Computed values

compound & symmetry & lab value & theory & remark & result \\
\hline
α-Cd3As2 & I41/acd & volume = 25.36 Å³/atom (100 K, diffraction) & PET-OMat (a learned potential that was trained on PBE), at its own relaxed structure and not DFT's & - & volume 27.2 A^3/atom \\
Ti2GeC MAX phase & - & a = 3.07, c = 12.93 Å (MAX phase) & HSE06+D3 & - & lattice parameter a 3.010 angstrom; unit-cell parameter c 12.765 angstrom \\
SrCd2Sb2 & P-3m1 & - & vdW-DF3-opt2 & - & ΔEf -0.52 eV per atom \\
KAsSe2 & Cc & - & AM05 & - & lattice parameter a 7.834 angstrom; b-axis lattice constant 11.269 angstrom; unit-cell parameter c 12.666 angstrom; lattice parameter β 106.57 ° \\
anosovite-type Ta3N5 & - & - & r²SCAN0 & the highest of several in any direction & LO phonon frequency at Γ 1000 cm-1 \\
SrMn2As2 & P-3m1 & - & revPBE+D3 & - & ΔEf -0.56 eV per atom \\
Mn2ZnAs2 & P-3m1 & - & r²SCAN+D3 & D3 may have made this false; in its own antiferromagnetic order & net magnetic moment μ 0.00 μB per atom \\
PtSe2 & P-3m1 & PtSe2 (1T, P-3m1): band gap = 0.62 eV (film, bilayer, scanning tunneling spectroscopy) & OFR2 & - & computed bandgap energy 0.00 eV \\
Pb4Ga4GeS12 & P-421c & a = 12.673, c = 6.128 Å & r²SCAN+rVV10 & - & lattice parameter a 12.678 angstrom; unit-cell parameter c 6.110 angstrom \\
alpha-WB & I41/amd & WB (β, orthorhombic Bf CrB-type, Cmcm): Young's modulus = 608 GPa & PBEsol & - & modulus of elasticity in shear (isotropic) 217 GPa; polycrystalline Young's modulus E 542 GPa; Poisson's ratio (polycrystalline average) 0.251; elastic stiffness constant C11 589 GPa; elastic stiffness constant C12 249 GPa; elastic stiffness constant C13 243 GPa \\
rutile TiO2 & P42/mnm & shear modulus = 113.1 GPa (rutile), Young's modulus = 283 GPa (rutile, ceramic), Poisson's ratio = 0.28 (rutile), C11 = 271.43 GPa (rutile, single crystal, 298 K), C12 = 176 GPa (rutile, single crystal, 293 K), C13 = 149.6 GPa (rutile, single crystal, 298 K, adiabatic) & vdW-DF-cx & - & modulus of elasticity in shear (isotropic) 108 GPa; polycrystalline Young's modulus E 280 GPa; Poisson's ratio (polycrystalline average) 0.293; elastic stiffness constant C11 270 GPa; elastic stiffness constant C12 198 GPa; elastic stiffness constant C13 159 GPa \\
3C-SiC & - & longitudinal speed of sound = 11.2 km/s (cubic), Debye temperature = 1200 K (3C, 300 K); SiC (phase not stated): transverse speed of sound = 7.27 km/s & r²SCAN+D3 & - & compressional wave velocity vp 12.5 km/s; vT 7.95 km/s; Debye temperature θD 1186 K \\